We ran DFT (LDA) on the Ta<sub>2</sub>NbAl<sub>9</sub>(100) surface (space group C2/m) (13.6 Å thick) and found that its density of states within about 0.2 eV of the Fermi level is 0.420 states/eV per atom.
We ran DFT-PBE on a neutral Al-on-V antisite in AlVSe4 (space group I-4) (under +1.2% of biaxial strain in the (001) plane, 30-atom cell) (remark: doubtful: the moment doesn't fit the electron count, so bands are partly filled on this k-mesh) and found that its net spin moment of the cell is 1.678 μB and its largest spin moment on one atom is 0.227 μB.
We ran DFT (LDA) on an atomically thin sheet of ScSbSeTe<sub>2</sub> (space group R3m) (2-layer slab) and found that its calculated smallest direct gap is 0.415 eV.
We ran PET-OMAD-S (machine-learned potential) on the rock-salt hafnium mononitride(001) surface (space group Fm-3m) (6.7 Å thick) and found that its surface energy is 1.4 J/m².
When WC-type niobium mononitride (space group P-6m2) is calculated with DFT-PBE, the volume is 11 Å³ per atom. In the lab, it shows a volume of 10.44 Å³/atom (diffraction).
We ran PBE+D3(BJ) on a sheet of SnSSe (space group Cm) (2 layers) and found that its cleavage energy is 0.4 J/m².
When the ordered Mg<sub>0.2</sub>Zn<sub>0.8</sub>Te(11-20) surface (space group R3m) (6.5 Å thick) is calculated with DFT-r2SCAN, the surface energy is 0.3 J/m².
When a neutral germanium antisite on the silicon site (next to 2 Ge and 8 Mo) in V<sub>2</sub>Mo<sub>8</sub>Ge<sub>3</sub>Si<sub>3</sub> (space group C2) (32-atom supercell) is calculated with DFT-r2SCAN, the density of states within about 0.4 eV of the Fermi level is 0.576 states/eV per atom.
We ran DFT-PBEsol on a slab cut parallel to the (001) plane of niobium monohydride (NbH) (approximately 8 Å thick, with F on the outermost H sites) and found that its density of states within about 0.2 eV of the Fermi level is 1.087 states/eV per atom.
We ran DFT-PBEsol on magnesium on the bismuth site in tetragonal scheelite BVO (1 out of 4) and found that its lattice constant a is 5.039 Å, its lattice constant c is 11.26 Å, its mean distance from the doped site to its 8 nearest neighbours is 2.331 Å and its change in volume per atom is -5.368 %.
We ran r2SCAN+D3(BJ)-ATM+SOC on a neutral carbon antisite on the germanium site in Si<sub>2</sub>CGe (space group P-4m2) (32 atoms per supercell, pure elements as reference) (remark: doubtful: it includes the strain energy of another functional's geometry) and found that its formation energy is -0.8 eV.
We ran vdW-DF-cx on an atomically thin sheet of α-tin(II) sulfide (space group Pnma) (3-layer slab) and found that its cleavage energy is 0.6 J/m².
We ran optB88-vdW on a sheet of NbWS4 (space group Cm) (1 layer) and found that its density of states within about 0.2 eV of the Fermi level is 0.439 states/eV per atom.
When the ordered Sc<sub>0.5</sub>Al<sub>0.5</sub>N(010) surface (space group Pna2<sub>1</sub>) (6.8 Å thick) is calculated with DFT (LDA) (remark: doubtful: it includes the strain energy of another functional's geometry), the surface energy is 2.1 J/m².
We ran DFT-PBEsol on the (001) surface of strontianite (SrCO3) (space group Pnma) (4.2 Å film) and found that its electron affinity is 1.2 eV.
When a slab cut parallel to the (100) plane of CsNa<sub>2</sub>BO<sub>3</sub> (around 9 Å in thickness) is calculated with PBE0@PBE, the calculated smallest direct gap is 4.164 eV.
When CrPtTe2 (space group P-3m1) is calculated with HSEsol, the largest spin moment on one atom is 3.741 μB.
We ran DFT-PBEsol on the (010) surface of caesium telluride (Cs<sub>2</sub>Te) (space group Pnma) (8.6 Å thick) and found that its calculated band gap is 1.4 eV. In the lab, bulk Cs2Te (Pnma) shows a band gap of 3.3 eV.
We ran rev-vdW-DF2 on arsenic on the selenium site (site 2 of 3) in ZrSnSSe<sub>3</sub> (space group P3m1) (biaxial ε<sub>∥</sub> = -1% on (0001), doping level 1/12) and found that its calculated gap between filled and empty levels is 0.000 eV.
We ran DFT-PBEsol on an atomically thin sheet of Ti<sub>2</sub>SnS<sub>3</sub>Se<sub>3</sub> and found that its density of states within about 0.4 eV of the Fermi level is 0.297 states/eV per atom.
When wolframite-type MnMoO4 (space group P2/c) is calculated with DFT-PBE (remark: not the ground state), the largest spin moment on one atom is 4.164 μB.
We ran DFT-PBE on an atomically thin sheet of tungsten sulfoselenide (WSeS) (space group C2/m) (2-layer slab) and found that its electron affinity is 3.7 eV.
We ran PBE+D3(BJ) on monoclinic Br₂NbSSe (space group Cm) and found that its mean distance from Se to its nearest neighbour is 2.169 Å and its mean distance from S to its nearest neighbour is 2.169 Å.
When the ordered Mg<sub>0.25</sub>Zn<sub>0.75</sub>O(010) surface (space group Amm2) (7.7 Å thick) is calculated with DFT (LDA) (remark: doubtful: the cell's symmetry or starting geometry may have kept it from a lower structure), the ionization energy is 6.3 eV.
We ran DFT (LDA) on the ScBSe<sub>3</sub>(100) surface (space group I-4m2) (3.6 Å thick) (remark: doubtful: it includes the strain energy of another functional's geometry) and found that its surface energy is 0.6 J/m².
When InGa<sub>2</sub>AlO<sub>6</sub> (space group R3) is calculated with PBE+D3, the electron effective mass is 0.24 electron masses.
When an atomically thin sheet of 3R-niobium diselenide (layer count 1) is calculated with DFT-PBE, the density of states within about 0.2 eV of the Fermi level is 0.883 states/eV per atom.
When the (0001) surface of Mn3Sn (space group P63/mmc) (4.2 Å film) is calculated with DFT-r2SCAN, the magnetic moment is 2.7 μB per atom.
When AlGaO3 (space group R-3) is calculated with GW (G0W0@PBE), the calculated band gap is 5.8 eV. Measurements on AlGaO3 (alloy, R-3c) find a band gap of 6.45 eV (film, XPS energy-loss onset).
When the α-quartz beryllium fluoride(0001) surface (space group P3<sub>1</sub>21) (12.2 Å thick) is calculated with PBE0@PBE, the calculated smallest direct gap is 10.20 eV.
When bismuth on the tellurium site (next to 3 Pt) in HfPtSe<sub>2</sub>Te<sub>2</sub> (space group P3m1) (1 out of 8) is calculated with rev-vdW-DF2 (remark: doubtful: it includes the strain energy of another functional's geometry), the substitution energy is 0.5 eV.
We ran DFT-PBEsol on the (100) surface of zirconium dioxide (ZrO<sub>2</sub>) (space group Pca2<sub>1</sub>) (8.0 Å thick) and found that its ionization energy is 7.2 eV.